Computed values

- trigonal GST, +2% uniaxial strain along [1-100], other dimensions held: PBE0@PBE calculated band gap 0.99 eV [expt.: unstrained Ge2Sb2Te5 (hexagonal, P-3m1): optical gap = 0.5 eV]
- Be₄Se₃S in P4̄3m, -3% biaxial strain in the (111) plane: GFN1-xTB (tight binding) (remark: without LO-TO splitting) highest zone-center phonon 678 cm-1
- GeSi₇C₈ in P3m1: DFT-PBE electron effective mass 0.34 m_e
- ScTlS₂ in P6₃/mmc: DFT (LDA) calculated band gap 0.63 eV [expt.: band gap = 1.51 eV (optical)]
- In3GaPAs3 in Pm, +1.2% biaxial strain in the (100) plane: PET-MAD-S 1.6+D3(BJ) (machine-learned potential) energy relative to the unstrained cell 1.847 meV/atom, mean in-plane stress, positive in tension 0.940 GPa
- MoPbSe₄ in P3m1: rev-vdW-DF2 density 7.298 g/cm³, mean distance to the nearest neighbour 2.748 Å, lattice constant a 3.524 Å, lattice constant c 13.10 Å, mean distance from the Pb site to its 6 nearest neighbours 2.908 Å
- GaIn₂Sb₃ in Imm2: MACE-MPA-0 (machine-learned potential) (remark: without LO-TO splitting) highest zone-center phonon 196 cm-1
- SnSi5Ge6 in Cm: DFT-r2SCAN hole mass (harmonic mean over directions) 0.145 m_e
- GeSi₁₃ in R3: DFT-r2SCAN calculated smallest direct gap 1.670 eV
- Bh PtCo, at 2 GPa: DFT-PBEsol lattice constant a 2.673 Å, lattice constant c 4.191 Å, density 16.26 g/cm³, mean distance to the nearest neighbour 2.603 Å, shortest distance from Co to its first shell of neighbours 2.603 Å, longest distance from Co to its first shell of neighbours 2.673 Å [expt.: PtCo (P4/mmm) at ambient pressure: density = 15.5 g/cm³]
- La-123 (La-123), +2% biaxial strain in the (001) plane: DFT-r2SCAN (remark: doubtful) energy relative to the unstrained cell 8.424 meV/atom
- α-platinum dioxide in P3̄m1, +2.4% biaxial strain in the (0001) plane: DFT (LDA) (remark: without LO-TO splitting) highest zone-center phonon 551 cm-1 [expt.: unstrained PtO2 (α, P-3m1): highest zone-centre phonon = 560 cm⁻¹ (Eg, highest of Raman-active modes only, Raman scattering)]